Computed values

WC predicts that tetragonal CN₃Ti₄ (space group P4/mmm) has an average volume per atom of 9 A^3/atom.
DFT-PBEsol predicts that zinc-blende AlAs (space group F-43m) (at 3 GPa) has an average volume per atom of 22 A^3/atom. Experimentally, AlAs (F-43m) at ambient pressure has a volume of 22.67 Å³/atom (diffraction).
EAM (force field) gives tetragonal Ag₂AlCu (space group I-4m2) a G_Hill of 37.75 GPa, an E_Hill of 102.8 GPa, an elastic stiffness constant C11 of 151.9 GPa, an elastic stiffness constant C12 of 111.9 GPa, an elastic stiffness constant C13 of 107.1 GPa and an elastic stiffness constant C33 of 154.3 GPa.
DFT-r2SCAN predicts that cubic ordered Nb₀.₅Ta₀.₅Mo (space group Fm-3m) has a bulk resistivity at room temperature of 5 micro-ohm cm.
DFT-HSE06 gives rutile germanium(IV) oxide (-3.6% biaxial (001) strain at constant perpendicular cell length) a computed bandgap of 4.5 eV. In experiments on unstrained GeO2 (rutile, P42/mnm), the band gap is 4.68 eV (10 K, optical absorption).
DFT-PBE gives trigonal CuS₂Sb (space group P3m1) (remark: without LO-TO splitting) an ω_max(Γ) of 305 1/cm. When CuS2Sb (orthorhombic chalcostibite, Pnma) is measured, the highest zone-centre phonon is 332 cm⁻¹ (film, Raman spectroscopy).
PBEsol+D3(BJ) predicts that β-sodium azide has an electron band mass of 1.45 m₀.
DFT-PBEsol gives ScAlN2 (space group P3m1) (-1.5% biaxial strain in the (0001) plane) a cell parameter a of 3.278 Å, a c of 5.208 Å, a theoretical density of 3.425 g/cm³, a mean nearest-neighbour distance of 1.934 Å, a minimum distance from Al to its nearest neighbors of 1.883 Å and a longest Al–neighbour distance in the first coordination sphere of 1.961 Å.
revTPSS predicts that cubic AuAl₂ (gold dialuminide) (space group Fm-3m) (constrained to the AuIn₂ lattice) has a density of states within about 0.2 eV of the Fermi energy of 0.367 states/eV per atom and a mean Fermi velocity ⟨vF⟩ of 10.24 10⁵ m/s.
DFT (LDA) gives hcp scandium (space group P6₃/mmc) (at a pressure of 2 GPa) an average volume per atom of 22 A^3/atom. Measurements on Sc (P63/mmc) at ambient pressure find a volume of 24.97 Å³/atom (diffraction).
PET-OMAD-S (machine-learned potential) predicts that orthorhombic Ge₃O₈Pb (space group Immm) has a bulk modulus of 190 GPa.
DFT (LDA) gives tetragonal BePd₂ (space group I4/mmm) a density of states within about 0.2 eV of the Fermi energy of 0.319 states/eV per atom and a mean Fermi velocity ⟨vF⟩ of 8.174 10⁵ m/s.
GW (G0W0@PBE) predicts that zinc-blende gallium monoarsenide (space group F-43m) (strained +1.5% in shear between [110] and [001]) has a computed bandgap of 1.1 eV. As measured, unstrained GaAs (zincblende, F-43m) has a band gap of 1.43 eV.
DFT-PBE gives trigonal AlBP₂ (space group P3m1) an electron band mass of 0.28 m₀.
DFT-PBEsol gives KBiS2 (space group R-3m) a G_Hill of 24.57 GPa, an E_Hill of 61.70 GPa, an elastic stiffness constant C11 of 81.06 GPa, an elastic stiffness constant C12 of 22.76 GPa and an elastic stiffness constant C13 of 26.79 GPa.
DFT-r2SCAN predicts that rock-salt TiN (space group Fm-3m) (-2.4% uniaxial strain along [110]) has a lowest ω_opt(Γ) (< 0 if imaginary) of 511.5 1/cm.
PET-OMAD-S (machine-learned potential) predicts that Hg2ZnTe3 (space group I-4m2) has a formation energy from the elements of -0.2 eV atom⁻¹.
MACE-MPA-0 (machine-learned potential) predicts that zinc-blende ZnS (space group F-43m) (-1.5% strain applied along the [111] axis) has a strain energy per atom of 1.649 meV atom⁻¹ and a uniaxial tensile stress (negative in compression) of -1.738 GPa.
DFT-PBEsol predicts that hexagonal Au₂CuIn (space group P-6m2) has a bulk modulus of 121 GPa.
DFT-PBEsol predicts that tetragonal ordered Ga₀.₅In₀.₅N (space group P-4m2) has a lowest ω_opt(Γ) (< 0 if imaginary) of 146.0 1/cm, an average κL at room temperature of 94.04 W/m-K, a phonon thermal conductivity perpendicular to the c-axis at room temperature of 102.5 W/m-K, a lattice contribution to the c-axis thermal conductivity at room temperature of 77.13 W/m-K and a direction-averaged lattice contribution to the thermal conductivity at room temperature with every element isotopically pure of 100.9 W/m-K.
DFT-PBEsol predicts that tetragonal ordered Sc₀.₅In₀.₅N (space group P-4m2) (biaxially strained by +2% in the (001) plane) has a cell parameter a of 3.564 Å, a c of 4.684 Å, a theoretical density of 5.242 g/cm³, a mean nearest-neighbour distance of 2.114 Å, a minimum distance from In to its nearest neighbors of 2.170 Å and a longest In–neighbour distance in the first coordination sphere of 2.170 Å.
PET-OMAD-S (machine-learned potential) predicts that hcp elemental lithium has an elastic stiffness constant C44 of 4.72 GPa, a Γ-point frequency of the computational cell's topmost phonon branch of 326.1 1/cm, a ν (Hill average) of 0.344, an aggregate compressional wave velocity VP of 5.756 km/s, a polycrystalline transverse sound velocity of 2.809 km/s and a Debye characteristic temperature from elastic data of 344.7 K. In the lab, it shows a Debye temperature of 355 K (hcp, calorimetric, low-temperature limit). In the lab, Li (bcc, Im-3m) shows a Poisson's ratio of 0.36 and a longitudinal speed of sound of 6030 m/s, or 6.03 km/s (293 K). In the lab, Li (β (bcc, A2), Im-3m) shows a transverse speed of sound of 2820 m/s.
DFT-PBE gives antifluorite disodium selenide an electron band mass of 0.23 m₀.
DFT-r2SCAN predicts that trigonal C₃Nb₂Zr (space group P-3m1) (constrained to the Hf₂ZrC₃ lattice) has an out-of-plane (c-axis) ρλ product of 14.68 10⁻¹⁶ Ω m².
Stillinger-Weber (force field) gives zinc-blende cadmium(II) telluride (space group F-43m) a G_Hill of 15.33 GPa, an E_Hill of 38.89 GPa, an elastic stiffness constant C11 of 44.46 GPa, an elastic stiffness constant C12 of 19.80 GPa, an elastic stiffness constant C44 of 17.73 GPa and a ν (Hill average) of 0.269. Experiment gives CdTe (F-43m) a shear modulus of 14 GPa (polycrystal, 298 K), a Young's modulus of 37 GPa (zincblende), a C11 of 53.5 GPa (300 K), a C12 of 36.5 GPa (single crystal, 293 K, ultrasonic), a C44 of 19.6 GPa (zinc blende) and a Poisson's ratio of 0.41 (zincblende).
SevenNet-0 (machine-learned potential) gives fluorite-type AuIn₂ (+0.5% strain applied along the [001] axis) a strain energy per atom of 0.052 meV atom⁻¹ and a uniaxial tensile stress (negative in compression) of 0.129 GPa.
DFT-PBEsol gives hexagonal HfN₄Nb₃ (space group P-6m2) (remark: without LO-TO splitting) an ω_max(Γ) of 656 1/cm.
PET-OMat-S (machine-learned potential) gives cubic AlMg (space group Fd-3m) (constrained to the LiAl lattice) (remark: without LO-TO splitting) an ω_max(Γ) of 346 1/cm.
DFT-PBEsol predicts that tetragonal AgCuTiW (space group P4mm) (remark: doubtful) has a magnetic moment per atom of 0.0 Bohr magnetons per atom.
DFT-PBEsol predicts that periclase (magnesium monoxide) (strained +1.12% in shear between [001] and [110]) has a G_Hill of 124.8 GPa, an E_Hill of 296.2 GPa, a strain energy per atom of 0.523 meV atom⁻¹, a τ_shear of 1.615 GPa and a ν (Hill average) of 0.186. Experiment gives unstrained MgO (Fm-3m) a shear modulus of 128 GPa (recommended reference value G0, fully dense) and a Young's modulus of 310 GPa (ceramic, typical value). Experiment gives unstrained MgO (rock salt, Fm-3m) a Poisson's ratio of 0.183 (293 K, Hill average of single-crystal constants, resonance).
DFT-PBE gives tetragonal AlCuTa₂ (space group P4/mmm) a formation energy from the elements of -0.1 eV atom⁻¹.
DFT-r2SCAN predicts that cubic SrB₆ (strontium boride) (space group Pm-3m) has a computed bandgap of 0.0 eV. In experiments on it, the band gap is 1.15 eV (cubic hexaboride, single crystal, ARPES).